Calculated properties

[r2SCAN+rVV10] NbCrGe (P-62m), no spin: formation energy from the elements = -0.25 eV per atom
[Boltzmann equation in r2SCAN+rVV10] Ge3Te4 (C2/m), temperature: 300 (remark: without scattering by electrons; metallic, and in good metals electrons carry most of the heat; the lattice part leaves out scattering by electrons, so may be too high): average κ_L at 300 K (BTE, r2SCAN) = 1.33 W m-1 K-1, minimum principal component of κ_ph(300 K) from the BTE at the r²SCAN level = 0.58 W m-1 K-1, ratio of largest to smallest principal lattice thermal conductivity at 300 K from the phonon Boltzmann equation at the r²SCAN level = 3.62
[vdW-DF3-opt2] Cu2Sn (P4/nmm): mean atomic volume = 15.9 Å3/atom
[r2SCAN+DMFT at 600 K with a fixed double counting] Fe2IrGa (F-43m): relative change in resistivity for a tenfold reduction in the assumed scattering rate = 1 %, DMFT power factor in the paramagnetic state at 600 K = 0.9 μW/(cm K²), electronic contribution to the thermal conductivity of the paramagnetic phase at 600 K (DMFT) = 9.6 W m-1 K-1
[strained cells' levels (r2SCAN, without spin-orbit coupling)] BiSbTe3 (P2/m): electron deformation potential = 4.1 eV
[a Pourbaix diagram (r2SCAN, with tabulated energies of ions and oxides)] Sr3Ta4O12 (Im-3m), pH: 7: Pourbaix decomposition energy at pH 7 and 1.23 V = 0.31 eV per atom, fraction of non-O, non-H atoms dissolved or released as gas at pH 7 and 1.23 V = 29 %, PBR based on oxygen-containing solid products (pH 7, 1.23 V) = 0.8
[DFT-HSE06] Ag2FeI4 (I-42m): calculated energy gap = 2.77 eV
[r2SCAN+U] CaV2O5 (Pmmn) (remark: without scattering by spins): κ_ph,a (300 K, r2SCAN+U BTE) = 6.72 W m-1 K-1, b-axis κ_L at 300 K from the phonon BTE with r2SCAN+U = 8.03 W m-1 K-1, phonon thermal conductivity in the c direction at 300 K from the BTE with r2SCAN+U force constants = 4.34 W m-1 K-1, maximum directional κ_L at 300 K from the r2SCAN+U phonon Boltzmann transport equation = 8.03 W m-1 K-1, r2SCAN+U BTE mean phonon thermal conductivity at 300 K neglecting phonon-isotope scattering = 6.40 W m-1 K-1
[r2SCAN+rVV10] AgAlCl4 (I-4): bulk modulus K = 13 GPa
[DFT-r2SCAN] BaZr4S8 (R-3m), anion: S: energy change on hydrolysis to give H2S = -1.26 eV per H₂O
[DFT-r2SCAN] MnSc2O4 (Fd-3m) (remark: without scattering by spins): κ_L along a at 300 K (BTE, r2SCAN) = 17.22 W m-1 K-1, BTE-calculated b-direction phonon thermal conductivity κ_ph at 300 K in r2SCAN = 17.22 W m-1 K-1, c-axis phonon thermal conductivity κ_ph at T = 300 K (Boltzmann transport equation, r²SCAN meta-GGA) = 17.22 W m-1 K-1, κ_L (avg., isotopically pure, 300 K, r2SCAN-BTE) = 17.23 W m-1 K-1, maximum directional lattice thermal conductivity at 300 K from the Boltzmann transport equation with r2SCAN = 17.22 W m-1 K-1
[DFT-HSE06] AlGeO3 (P-31m): calculated energy gap = 5.04 eV
[vdW-DF3-opt2] Bi2SnTe4 (R-3m) (remark: without spin-orbit coupling): calculated energy gap = 0.31 eV
[DFT-r2SCAN] CdGaON (Pca21): mean atomic volume = 13.4 Å3/atom
[DFT-r2SCAN] AuCd3 (P6_3cm): mean atomic volume = 20.8 Å3/atom [observed: volume = 20.38 Å³/atom (diffraction)]
[r2SCAN, for the best-conducting or the mean polarisation] hexagonal Pd2Ge (P-62m) (remark: above a zero of ε1 at 1.05 eV that is too damped to count): lowest plasmon energy ħω_p (highest-conductivity or averaged polarization) = 15.90 eV
[DFT-r2SCAN] GdOCl (P4/nmm): density = 6.62 g/cc, decomposition energy ΔE_d (compound minus competing phases) = -155 meV/atom, cohesive energy = 6.10 eV per atom
[DFT-r2SCAN] MnCo3B4 (Pm): mean atomic volume = 7.8 Å3/atom
[HSE06, intrinsic part, bands filled at 300 K] Hf4TiC5 (I4/m): HSE06 SHC = -360 ħ/e S/cm, unconventional spin Hall conductivity (HSE06, spin polarisation along the spin flow) = 22 ħ/e S/cm
[the Boltzmann equation for a metal (on r2SCAN's electron-phonon coupling, with PBEsol's spin-orbit correction)] Ti2TaAlC2 (P6_3/mmc): electron mean free path λ (300 K) = 8.9 nm, intrinsic (phonon-limited) resistivity ρ at 300 K = 29.11 μΩ·cm, r2SCAN square-wire resistivity ρ (w = 8 nm, T = 300 K, any SOC correction included) = 50.3 μΩ·cm, electron Drude lifetime τ_D at T = 300 K from r2SCAN, with spin–orbit correction if any = 20.8 fs, ρ_max/ρ_min over directions (r2SCAN, SOC-corrected where applicable) = 1.08, phonon-limited resistivity at 300 K along the most conductive direction (r2SCAN, with any spin-orbit correction) = 28.41 μΩ·cm
[DFT-r2SCAN] InGa2Sb3 (Cc): calculated E_P at the smallest direct gap = 17.57 eV
[r2SCAN+rVV10] LaCrSe3 (Pnma), (001) face: surface energy σ = 0.89 J/m2
[Boltzmann equation in r2SCAN+U] NiSn(BO3)2 (R-3): mean phonon Γ/ω (r2SCAN+U, 300 K) = 0.9 %
[DFT-r2SCAN] TiTaC2 (R-3m), (10-14) face: WF = 3.75 eV